First-principles data

- Co₂Al₅ (space group P6₃/mmc, hexagonal): r²SCAN volume 13.5 Å³ per atom [expt.: volume = 13.67 Å³/atom (diffraction)]
- BaAu₃ (space group Pmmm, orthorhombic): r²SCAN volume 27.9 Å³ per atom
- SrNi₄Si₂ (space group I4/mcm, tetragonal): r²SCAN volume 14.0 Å³ per atom
- Pd3Pt4 (space group Immm): r²SCAN volume 15.1 Å³ per atom